Simulation summary

Q: What does PET-OMat-S (machine-learned potential) give for Nb2WTaO8 in Pmmm (remark: doubtful: it relaxed to a cell whose proportions differ from the given one's by over 8%)?
A: The volume is 12.4 Å³/atom.

Q: What does AM05 give for MnCoTe₂ in Pmma (-2% biaxial strain parallel to (001))?
A: The density of states within about 0.2 eV of the Fermi level is 0.856 states/eV per atom, the spin polarisation near the Fermi level is -0.06 % and the largest spin moment on one atom is 2.535 μB.

Q: What does GGA-PBEsol give for a sheet of Sn2W2MoS10?
A: The density of states within about 0.2 eV of the Fermi level is 0.216 states/eV per atom.

Q: What does GGA-PBEsol give for Co2NiSi6 in Immm (+1.5% uniaxial strain along [001], other dimensions held)?
A: The mean distance to the nearest neighbour is 2.308 Å, the shortest distance from Ni to its first shell of neighbours is 2.321 Å and the longest distance from Ni to its first shell of neighbours is 2.349 Å.

Task: estimate the GGA-PBEsol result for PbSnSe₂ in R3̄m.
Answer: volume 27.4 Å³/atom

Task: estimate the GGA-PBEsol result for TlGaBi₂ in P4/mmm ([100] axis strained by +1.6%, remaining dimensions unchanged).
Answer: density of states within about 0.2 eV of the Fermi level 0.455 states/eV per atom, energy relative to the unstrained cell 0.960 meV/atom and uniaxial stress, positive in tension 0.772 GPa

Task: estimate the SevenNet-0 (machine-learned potential) result for LuPrSn6 in P4/mmm.
Answer: elastic constant C44 13.80 GPa

Q: What does rev-vdW-DF2 give for Cr2O5 in Pmmn (remark: doubtful)?
A: The volume is 12.8 Å³/atom.

Q: What does GGA-PBE give for InAl4P5 in R3m?
A: The mean electron effective mass is 0.35 m_e.

Q: What does MACE-MPA-0 (machine-learned potential) give for LiMg₆InO₈ in P4/mmm?
A: The elastic constant C44 is 113.9 GPa, the Poisson's ratio (Hill average) is 0.229, the longitudinal speed of sound in a polycrystal is 8.290 km/s, the transverse speed of sound in a polycrystal is 4.917 km/s and the elastic Debye temperature is 749.6 K.

Task: estimate the GGA-PBE result for a 2D slab of WMoO₆ (remark: doubtful).
Answer: electron affinity 7.80 eV

Task: estimate the revPBE result for Hf₃TiN₄ in Pm3̄m.
Answer: formation energy -1.57 eV/atom

Q: What does GGA-PBEsol give for Sr₂Hf₂SiCl₅ in Immm?
A: The volume is 23.5 Å³/atom.

Q: What does GGA-PBE give for B20 ruthenium monosilicide?
A: The shear modulus (Hill average) is 100.4 GPa, the Young's modulus (Hill average) is 259.5 GPa, the elastic constant C11 is 293.3 GPa, the elastic constant C12 is 164.9 GPa and the elastic constant C44 is 135.6 GPa.

Task: estimate the PET-OMat-S (machine-learned potential) result for hafnium nitride in P6₃/mmc (-1% biaxial strain parallel to (0001)).
Answer: volume 11.5 Å³/atom
In the lab, unstrained HfN (Fm-3m) shows a volume of 11.53 Å³/atom (diffraction).

Q: What does GGA-PBEsol give for YInF6 in P4/mmm?
A: The bulk modulus is 83 GPa.

Task: estimate the DFT-LDA result for arsenopyrite iron arsenic sulfide ((100) plane strained biaxially by -3%, remaining dimensions unchanged) (remark: doubtful).
Answer: hole mass (harmonic mean over directions) 1.243 m_e and energy relative to the unstrained cell 41.17 meV/atom

Q: What does MACE-MPA-0 (machine-learned potential) give for SiGe in Cm (-1.6% biaxial strain parallel to (010))?
A: The volume is 21.3 Å³/atom.

Q: What does SevenNet-0 (machine-learned potential) give for InGaN₂ in P3m1?
A: The formation energy is -0.16 eV/atom.

Task: estimate the GFN1-xTB (tight binding) result for Ga₅AlN₆ in P31m (+1.5% biaxial strain parallel to (0001)).
Answer: volume 13.1 Å³/atom

Q: What does r²SCAN give for Sn₂Bi₂Se₅ in Cm?
A: The volume is 30.0 Å³/atom.

Task: estimate the DFT-LDA result for Ti₂N₂S in Cmc2₁.
Answer: volume 16.8 Å³/atom

Q: What does GFN1-xTB (tight binding) give for Si4Ge3C in P-43m?
A: The density of states at the Fermi level is 0.104 states/eV per atom.

Task: estimate the PET-OMat-S (machine-learned potential) result for AlInGa₆Sb₈ in F4̄3m (+2% biaxial strain parallel to (110)).
Answer: volume 31.8 Å³/atom

Q: What does r²SCAN give for HfZrTa₂Si₄ in Pmm2?
A: The formation energy is -0.38 eV/atom.

Task: estimate the GGA-PBEsol result for MnRhPdSn in F4̄3m (under an applied pressure of 15 GPa).
Answer: density of states within about 0.2 eV of the Fermi level 0.611 states/eV per atom, mean Fermi velocity 4.800 10⁵ m/s, spin polarisation near the Fermi level -23.83 % and largest spin moment on one atom 3.546 μB

Q: What does r²SCAN give for Fe3CoB4 in Pm (+1% uniaxial strain along [001])?
A: The longest distance from Fe to its first shell of neighbours is 2.197 Å and the mean transverse strain is -0.268 %.

Task: estimate the PET-MAD-S 1.6 (machine-learned potential) result for RuAl₂ in Fddd (uniaxial strain ∥ [100]: -1%).
Answer: volume 13.7 Å³/atom

Q: What does GGA-PBEsol give for TiW in Cmmm (+1.2% shear strain between [010] and [100])?
A: The mean distance to the nearest neighbour is 2.712 Å, the shortest distance from W to its first shell of neighbours is 2.712 Å and the longest distance from W to its first shell of neighbours is 2.762 Å.

Task: estimate the GGA-PBEsol result for LaB₁₂Si in P4/mmm.
Answer: volume 10.0 Å³/atom

Task: estimate the PET-OMAD-S (machine-learned potential) result for lead titanate in Pm3̄m (at the lattice parameters of PbZrO₃).
Answer: bulk modulus 86 GPa
When unstrained PbTiO3 (tetragonal perovskite, P4mm) is measured, the bulk modulus is 82.4 GPa (powder, 298 K, Birch-Murnaghan fit, K0' fixed at 4, diamond-anvil X-ray diffraction).

Task: estimate the GGA-PBE result for Li2NbSbO6 in R-3.
Answer: elastic constant C13 99.98 GPa, elastic constant C33 257.3 GPa, elastic constant C44 114.7 GPa, Poisson's ratio (Hill average) 0.222, longitudinal speed of sound in a polycrystal 7.420 km/s and transverse speed of sound in a polycrystal 4.438 km/s